First-principles data

Al2GaBN4 (space group I-4, #82) by TM -> energy of formation -1.00 eV/atom
Zn3S2Te (space group I-4m2), +3.6% biaxial strain in the (001) plane by HSE06 -> volume 23.3 Å³/atom
AgCu4Au (space group F-43m, #216), fixed AuCu4In cell by PET-OMat-S (machine-learned potential) (remark: without LO-TO splitting) -> top optical phonon 294 cm-1
1T-SnSe2 (space group P-3m1), at 4 GPa by DD-r2SCANH -> theoretical smallest direct gap 1.810 eV; vs measured: SnSe2 (P-3m1) at ambient pressure: smallest direct gap = 1.62 eV (optical measurement)